Task: estimate the HSE06+D3(BJ) result for a Ga2SiTe(11-20) slab (space group P3m1) (slab thickness = 6.2 Å).
Answer: ionization potential 5.33 eV

Task: estimate the PBE0@PBE result for an alpha-tin(II) sulfide(110) slab (slab thickness = 5.7 Å).
Answer: calculated smallest direct gap 2.322 eV
Measurements on bulk SnS (orthorhombic, Pnma) find a smallest direct gap of 1.3 eV (bulk).

Q: What does LDA give for ordered Hf0.5Zr0.25Ti0.25NBr (space group Fmm2) (remark: doubtful: it includes the strain energy of another functional's geometry)?
A: The energy of mixing from HfZrN2Br2 and HfTiN2Br2 in the Pmm2 structure is 0.892 meV/atom.

Task: estimate the EAM (force field) result for a fcc cobalt metal(001) slab (slab thickness = 15.6 Å).
Answer: surface energy 2.47 J/m²
As measured, Co (Fm-3m) has a mean surface energy of 2.282 J/m² (high temperature, near melting point).

Q: What does PBE give for the (111) surface of fluorite-type CoSi2 (space group Fm-3m) (12.3 Å film)?
A: The work function is 4.99 eV.
Experiment gives CoSi2 (Fm-3m) a work function of 4.77 eV (photoemission in ultrahigh vacuum).

Q: What does r2SCAN give for a Sn dopant on a Mo site (site 2 of 2) in δ3-molybdenum mononitride (substituted fraction x = 1/16)?
A: The lattice constant a is 5.751 Å, the lattice constant c is 5.709 Å, the mean distance from the doped site to its 6 nearest neighbours is 2.301 Å and the change in volume per atom is 1.774 %.

Task: estimate the rev-vdW-DF2 result for a neutral C vacancy in Ge7C (space group P3m1) (C-rich environment, 32 atoms per supercell) (remark: doubtful: it includes the strain energy of another functional's geometry).
Answer: defect formation energy -2.34 eV

Q: What does HSE06 give for a cubic rubidium tetrahydroborate(001) slab (space group F-43m) (slab thickness = 17.4 Å)?
A: The calculated band gap is 6.74 eV.

Q: What does PBEsol give for a neutral Mo vacancy in TiNbMoSi6 (space group P2) (periodic cell with 36 atoms)?
A: The density of states within about 0.4 eV of the Fermi level is 0.327 states/eV per atom.

Task: estimate the PBEsol result for a Cl dopant on a S site in a sheet of molybdenum(IV) sulfide (4.17% Cl doping) (remark: doubtful).
Answer: work function 4.13 eV

Task: estimate the PBEsol result for a Si dopant on a B site (next to 5 B and 1 C) in rhombohedral tetraboron carbide (space group R-3m) (2.08% Si doping) (remark: doubtful: the moment doesn't fit the electron count, so bands are partly filled on this k-mesh).
Answer: calculated widest gap near the Fermi level 1.211 eV and calculated gap between filled and empty levels 0.000 eV
Measurements on undoped B4C (icosahedral, R-3m) find a band gap of 2.0 eV.

Task: estimate the Stillinger-Weber (force field) result for ordered HgTe0.75Se0.25 (space group P-43m).
Answer: bulk modulus 44 GPa

Q: What does HSE06 give for an ordered Mg0.25Zn0.75S0.5Se0.5(11-20) slab (space group P3m1) (slab thickness = 10.0 Å)?
A: The ionization potential is 6.51 eV.

Q: What does SevenNet-0+D3(BJ) (machine-learned potential) give for an ordered Ga0.75Al0.25As0.5Sb0.5(11-20) slab (space group P3m1) (slab thickness = 10.5 Å)?
A: The surface energy is 0.62 J/m².

Task: estimate the PBE result for the (11-20) surface of HfZrN2 (space group P-6m2) (7.8 Å film).
Answer: work function 3.20 eV

Task: estimate the MACE-MPA-0 (machine-learned potential) result for cubic tripotassium antimonide.
Answer: volume 37.5 Å³ per atom
When K3Sb (Fm-3m) is measured, the volume is 38.29 Å³/atom (diffraction).